Formula  Symmetry  System  Theory  Remark  Result  lab value
MnCuSn  I4mm, tetragonal  at 8 GPa  HSE06  -  density of states within about 0.2 eV of the Fermi level 0.355 states/eV per atom; spin polarisation near the Fermi level -45.30 %; largest spin moment on one atom 3.920 μB  -
PbMnWO₆  P312, trigonal  spins up-down-up-down  HSE06  -  largest spin moment on one atom 2.950 μB  -
BaPd₃Ni₂  P6/mmm, hexagonal  -  PET-OMat-S (machine-learned potential)  -  formation energy -0.18 eV/atom  -
K₂Sb₂Fe₂O₇  P3̄m1, trigonal  -  PBE+U  -  lattice constant a 5.937 Å; lattice constant c 8.408 Å  -
Ni6Pd2Sn3Sb  Pmm2  -0.5% uniaxial strain along [001]  SevenNet-l3i5 (machine-learned potential)  -  volume 16.4 Å³/atom  -
Mn₂Co₃NiAu₂N  Fmm2, orthorhombic  -2.25% biaxial strain in the (001) plane, other dimensions held  HSEsol  -  theoretical band gap 0.00 eV  -
LiVPO₅  Aem2, orthorhombic  -  PBEsol  -  largest spin moment on one atom 0.974 μB; energy relative to the Pnma structure 37.66 meV/atom  -
akimotoite (magnesium metasilicate)  R3̄, rhombohedral  -  PET-OMAD-S (machine-learned potential)  -  volume 8.8 Å³/atom  volume 8.75 Å³/atom (diffraction)
Cd₃Hg₂ZnTe₆  Cm, monoclinic  -  PBEsol  doubtful: the gap is so narrow that the bands may be inverted  mean electron effective mass 0.02 m_e  -
LaAgIn₅  P4/mmm, tetragonal  -1.5% biaxial strain in the (001) plane  HSE06  -  volume 25.6 Å³/atom  -
Zr₃Pd₄Si₄  Immm, orthorhombic  -  HSE06  -  formation energy -1.05 eV/atom  -
VCrPt₆  P6̄m2, hexagonal  -  r2SCAN  doubtful: two programs disagree under PBEsol  mean distance to the nearest neighbour 2.731 Å  -